First-principles data

Crystal; Space group; Case; Theory; Remark; Result; measured
B2 GaCo; -; +3% (111) biaxial strain, out-of-plane dimension fixed; GW (G0W0@PBEsol); -; "electronic density of states near the Fermi level (within about 0.2 eV) 0.780 states/eV per atom; avg. Fermi velocity v_F 2.120 10⁵ m/s"; -
rock-salt ZrC; Fm-3m, cubic; -; rev-vdW-DF2; -; atomic volume 12.9 A^3/atom; volume = 12.98 Å³/atom (298 K, diffraction)
orthorhombic PdTa₅; Cmmm, orthorhombic; -; r2SCAN meta-GGA; -; electronic density of states near the Fermi level (within about 0.4 eV) 0.859 states/eV per atom; -
monoclinic SbS₂; C2/m, monoclinic; (001) plane strained biaxially by -1%; SCAN+rVV10; -; "strain energy 1.908 meV/atom; ⟨σ_∥⟩ (tension positive) -1.035 GPa"; -
AlInPSb; Cm; -; r2SCAN meta-GGA; -; ΔH_f -0.37 eV per atom; -
trigonal WHfSi₂C₄; P3m1, trigonal; -; HSE06 hybrid DFT; -; electronic density of states near the Fermi level (within about 0.2 eV) 0.240 states/eV per atom; -
cubic AuLa₂Ge; Fm-3m, cubic; -; HISS+SOC; -; calculated band-gap energy 0.00 eV; -
monoclinic NbGaO₄; C2/m, monoclinic; -; GGA-PBEsol; -; "lowest optical phonon frequency at Γ (imaginary shown as negative) 106.7 1/cm; lattice thermal conductivity (κ_xx + κ_yy + κ_zz)/3 at room temperature 8.554 W/m-K; isotropic average of the lattice thermal conductivity tensor at room temperature in the absence of isotopic disorder 8.569 W/m-K"; -
rhombohedral Nb₅Hf₂; R-3m, rhombohedral; -; WC; -; electronic density of states near the Fermi level (within about 0.2 eV) 1.545 states/eV per atom; -
rhombohedral Ti₂Y; R-3m, rhombohedral; using the YSc₂ cell parameters; r2SCAN meta-GGA; -; "electronic density of states near the Fermi level (within about 0.2 eV) 1.545 states/eV per atom; avg. Fermi velocity v_F 1.790 10⁵ m/s; polarization-averaged intraband plasma energy 2.275 eV; in-plane Drude plasma frequency 2.550 eV; ⟨ρλ⟩ (orientational average) 21.09 10⁻¹⁶ Ω m²; basal-plane ρλ 16.62 10⁻¹⁶ Ω m²"; -
trigonal Al₈Zr₃La; P3m1, trigonal; -; r2SCAN meta-GGA; -; ΔH_f -0.53 eV per atom; -
tetragonal AlCo₂Ge; P4/mmm, tetragonal; -; GGA-PBEsol; -; ΔH_f -0.40 eV per atom; -
hexagonal Al₆Zn₂Au; P-62m, hexagonal; -; HSE06 hybrid DFT; without LO-TO splitting; maximum zone-center phonon frequency (no LO-TO splitting) 297 1/cm; -
tetragonal Al₃P₂N; P-4m2, tetragonal; -; r²SCAN+D4; -; CBM effective mass 0.35 m₀; -
LiYS2; I41/amd; +1.6% biaxial strain in the (001) plane; r2SCAN meta-GGA; -; "strain energy 5.261 meV/atom; ⟨σ_∥⟩ (tension positive) 2.471 GPa"; -
tetragonal Hf₄CN; I-4m2, tetragonal; -; PET-OMAD-S (machine-learned potential); -; "elastic tensor component C44 81.72 GPa; Poisson's ratio (Voigt–Reuss–Hill average) 0.270; polycrystalline P-wave velocity 4.655 km s⁻¹; polycrystalline transverse sound velocity 2.613 km s⁻¹; Debye temperature from elastic constants 344.9 K"; -
hexagonal ordered W₀.₇₅Mo₀.₂₅S₂; P-6m2, hexagonal; -; rVV10; -; lowest optical phonon frequency at Γ (imaginary shown as negative) 16.81 1/cm; -
tetragonal MgS; P4₂/mnm, tetragonal; -; r2SCAN meta-GGA; without LO-TO splitting; maximum zone-center phonon frequency (no LO-TO splitting) 371 1/cm; MgS (Fm-3m): highest zone-centre phonon = 240 cm⁻¹ (infrared spectroscopy)
orthorhombic GeTe; Pnma, orthorhombic; -; DFT-LDA; -; ΔH_f -0.06 eV per atom; GeTe (R3m): formation enthalpy = -7.8 kcal/mol (298 K)
TaW2Mo; F-43m; -; PET-OMAD-S (machine-learned potential); -; "Hill shear modulus 97.64 GPa; VRH-averaged elastic modulus E 260.4 GPa; elastic tensor component C11 405.0 GPa; elastic tensor component C12 188.1 GPa; elastic tensor component C44 91.02 GPa; Poisson's ratio (Voigt–Reuss–Hill average) 0.333"; -
Lu4Si3GeS4; I-42m; -; r²SCAN+SOC; -; atomic volume 19.0 A^3/atom; -
orthorhombic Sn₂BiNaO₆; Imm2, orthorhombic; -; SCAN+rVV10; -; ΔH_f -1.73 eV per atom; -
orthorhombic WTiTa; Imma, orthorhombic; -; GGA-PBEsol; -; electron-phonon resistivity at 300 K 39.0 μΩ cm; -
Ag2Te2Se; C2/m; -; optB88-vdW; -; atomic volume 27.7 A^3/atom; -